DFT results

YScGaN3 (space group I4mm) / PET-OMAD-S (machine-learned potential) / cell volume per atom: 12 Å3/atom
Ta4Al3C6 (space group P63/mmc) / MACE-MPA-0 (machine-learned potential) / cell volume per atom: 11 Å3/atom
4H-SiC / CHGNet 0.3.0 (machine-learned potential) / cell volume per atom: 10 Å3/atom [observed: SiC (R3m): volume = 10.35 Å³/atom (diffraction)]
NaCuB2Te4 (space group I422), pressurized to 8 GPa / DFT (PBEsol) / cell volume per atom: 19 Å3/atom